First-principles data

ordered Cd0.2Hg0.8S [I-4m2] was studied in PET-OMat-S (machine-learned potential) (remark: without LO-TO splitting), where its ω_max(Γ) equals 257 1/cm.

α-Sn [Fd-3m] (+1.5% biaxial strain in the (001) plane) was studied in r2SCAN meta-GGA (remark: without LO-TO splitting), where its ω_max(Γ) equals 185 1/cm. As measured, Sn (diamond cubic (alpha-Sn), Fd-3m) has a highest zone-centre phonon of 198 cm⁻¹ (film, 300 K, Raman spectroscopy).

ordered Ga0.5Al0.5Bi [P3m1] (-2.4% uniaxial deformation along [0001]) was studied in DFT (PBEsol) (remark: without LO-TO splitting), where its ω_max(Γ) equals 288 1/cm.

Within PET-MAD-S 1.6 (machine-learned potential), CuPt-ordered In0.5Ga0.5P (remark: without LO-TO splitting) is found to have an ω_max(Γ) of 353 1/cm. Measurements on In0.5Ga0.5P (alloy, F-43m) find a highest zone-centre phonon of 372 cm⁻¹ (infrared transmission).